Simulation summary

ordered Hf0.75Zr0.25S2 (space group R-3m), N_S center, Wyckoff site 18h, x = 0.17, y = 0.83, z = 0.09, growth conditions giving the lowest defect formation energy / r2SCAN+rVV10 with HSE06 band edges / defect formation enthalpy with the Fermi energy at midgap 1.19 eV
V2SiO4 (space group Pnma), (110) surface, terminated by 2 O, with SiO, O, V and 2 V beneath, from the bulk band edges / HSE06 / VBM depth below vacuum 5.18 eV
chalcopyrite AgInS2 (space group I-42d), In on S's site / r2SCAN with HSE06 band edges (remark: further charges may be stable) / no. of unpaired e⁻ (charge +3) 0.00 / no. of unpaired e⁻ (charge +2) 1 / no. of unpaired e⁻ (charge +1) 0.00 / no. of unpaired e⁻ (charge 0) 1
Ge (space group P43212) / r2SCAN / V/N 20.9 Å3/atom; vs experiment: volume = 20.45 Å³/atom (diffraction)
VW2Al (space group Ama2), (011) surface, ending in V over W2Al / r2SCAN / workfunction 3.62 eV
Cu2BeSiTe4 (space group I-42m), (102) surface, Cu2BeSiTe4-terminated, with Cu2BeSiTe4 beneath, from the bulk band edges / HSE06 / VBM depth below vacuum 5.11 eV
C13H11ClCuN3 (space group Cmc21), S_Cl center / HSE06 (remark: further charges may be stable) / (0/1-) level relative to the valence band maximum 1.68 eV / (0/1-) level's depth below the conduction band minimum 0.79 eV
Ba2LaNbO6 (space group C2/m), neutral V_O center, Wyckoff 4i, x = 0.27, y = 0, z = 0.2, oxygen-rich growth / r2SCAN / E_f (unrelaxed) 6.77 eV / change in total magnetic moment 0.0 μB